{"formula": "Pt5Ga3", "sg": "Pbam", "xc": "r²SCAN", "average volume per atom [Å³ per atom]": 15, "experiment": "Pt5Ga3 (Cmmm): volume = 14.74 Å³/atom (diffraction)"}
{"formula": "RbY5Te14", "sg": "P21/m", "xc": "a learned potential, on slabs that it relaxed and DFT didn't", "weighted surface energy ⟨γ⟩ from the Wulff construction (slabs optimised with an ML potential, not with DFT) [J m⁻²]": 0.36, "surface area share of the dominant form in the equilibrium morphology (slabs relaxed by ML potential, not DFT) [%]": 52, "Wulff shape flatness (MLIP-relaxed slabs, no DFT relaxation)": 2.36, "equilibrium morphology elongation (slabs optimised with an ML potential, not with DFT)": 1.02, "Wulff shape sphericity (MLIP-relaxed slabs, no DFT relaxation)": 0.81}
{"formula": "Ge2MoO6", "sg": "C2/m", "case": "(11-1) facet", "xc": "r2SCAN+rVV10", "γ_surf [J m⁻²]": 1.4}
{"formula": "MgTi2O3", "sg": "R-3m", "xc": "r²SCAN", "average volume per atom [Å³ per atom]": 9}
{"formula": "Na3Mg2SbO6", "sg": "C2/m", "xc": "r²SCAN", "G [GPa]": 76, "E-modulus [GPa]": 185}
{"formula": "La3O3(O2)2", "sg": "P2_1/m", "xc": "r²SCAN", "remark": "the magnetic order is undecided", "largest local moment [μ_B]": 0.42, "μ0M [T]": 0.08, "lowest energy among non-FM spin configurations, referenced to FM [meV per magnetic atom]": 0.0}
{"formula": "MgSiO3", "sg": "P-1", "xc": "r²SCAN", "heat of formation [eV atom⁻¹]": -3.0, "experiment": "MgSiO3 (enstatite, Pbca): formation enthalpy = -1546.8 kJ/mol (298 K)"}
{"formula": "Ta15SnGeC14", "sg": "P2_1/m", "xc": "r²SCAN", "density [g/cc]": 13.69, "decomposition energy (negative if stable) [meV atom⁻¹]": 40, "cohesive energy Ec [eV atom⁻¹]": 8.13, "DOS at the Fermi level [per eV per atom]": 0.32}
{"formula": "Cu2CdGeTe2Se2", "sg": "C2", "case": "neutral missing Cd atom (v_Cd)", "xc": "r2SCAN+rVV10", "change in total cell magnetization due to one vacancy [μ_B]": 0.00}
{"formula": "Th2NiPtSn2", "sg": "P-4m2", "xc": "r2SCAN+rVV10", "K0 [GPa]": 114}
{"formula": "ordered Mg0.8Cd0.2Te", "sg": "I-4", "xc": "r²SCAN", "heat of formation [eV atom⁻¹]": -1.0}
{"formula": "Co2VN3", "sg": "Imm2", "xc": "r²SCAN", "magnetic moment [μ_B/atom]": 0.0}
{"formula": "Hf3ZnC2", "sg": "P6_3/mmc", "xc": "r²SCAN", "density [g/cc]": 11.38, "cohesive energy Ec [eV atom⁻¹]": 6.69, "DOS at the Fermi level [per eV per atom]": 0.475}
{"formula": "Ba3Y2O6", "sg": "Cmce", "xc": "r²SCAN", "G [GPa]": 37, "E-modulus [GPa]": 98}
{"formula": "KNi5Ge3", "sg": "P4/mmm", "xc": "r²SCAN", "density [g/cc]": 6.42, "cohesive energy Ec [eV atom⁻¹]": 4.17, "DOS at the Fermi level [per eV per atom]": 0.347}
{"formula": "Li2VO3(OH)", "sg": "P21", "xc": "r2SCAN+D4", "density [g/cc]": 2.65, "decomposition energy (negative if stable) [meV atom⁻¹]": 37}